Simulation summary

Al₆CoCu₄Ru (P2/m, no. 10), under an applied pressure of 3 GPa
functional: DFT-PBEsol
DOS within ~0.4 eV of EF: 0.427 states/eV per atom

NbSe₈W₃ (P6̄m2, no. 187), constrained to the NbW₃S₈ lattice
functional: rev-vdW-DF2
DOS within ~0.4 eV of EF: 0.234 states/eV per atom

CN₅Ti₆ (C2/m, no. 12), biaxially strained by +2% in the (100) plane
functional: DFT-r2SCAN
DOS within ~0.4 eV of EF: 0.360 states/eV per atom
strain energy: 13.55 meV per atom
mean in-plane stress σ∥ (positive = tensile): 11.27 GPa

As₃B₅GaP₃ (P3m1, no. 156), +0.5% [0001] uniaxial strain
functional: DFT-PBEsol
DOS within ~0.4 eV of EF: 0.168 states/eV per atom

NbW2MoSe8 (Pmm2), +1.5% biaxial strain in the (010) plane
functional: GFN1-xTB (tight binding)
remark: doubtful: the average over energy may be far from the value at the Fermi level itself, and can even change the other way
DOS within ~0.4 eV of EF: 0.311 states/eV per atom

Bi3Fe3S8 (R-3m)
functional: r²SCAN+rVV10
DOS within ~0.4 eV of EF: 0.440 states/eV per atom
electron spin polarization in an energy window around EF: -87.24 %
maximum atom-resolved spin moment: 3.614 μB

HfO₄V (Pmc2₁, no. 26)
functional: DFT-PBE
DOS within ~0.4 eV of EF: 0.190 states/eV per atom
electron spin polarization in an energy window around EF: 82.95 %
maximum atom-resolved spin moment: 1.131 μB

HfMo₂N₃ (P6₃/mmc, no. 194), under biaxial strain of +3% in the (112̄0) plane, other dimensions fixed
functional: DFT-PBE
DOS within ~0.4 eV of EF: 0.374 states/eV per atom

SrAl3Ga (F222)
functional: PBE+D3
DOS within ~0.4 eV of EF: 0.256 states/eV per atom

Ge₂PbSi (F4̄3m, no. 216)
functional: DFT-r2SCAN
DOS within ~0.4 eV of EF: 0.139 states/eV per atom

spinel iron orthogermanate
functional: DFT-PBEsol
DOS within ~0.4 eV of EF: 0.461 states/eV per atom
electron spin polarization in an energy window around EF: -98.94 %
maximum atom-resolved spin moment: 3.560 μB
experiment: ordered moment 4.05 μB (for Fe, the largest amplitude of a modulated moment, at 1.8 K, by neutron diffraction, on a powder)

MnNiSb (I4̄m2, no. 119)
functional: DFT-PBEsol
remark: not the ground state
DOS within ~0.4 eV of EF: 0.564 states/eV per atom
maximum atom-resolved spin moment: 3.576 μB
experiment: MnNiSb (F-43m): ordered moment 3.85 μB (for Mn, XMCD sum rules)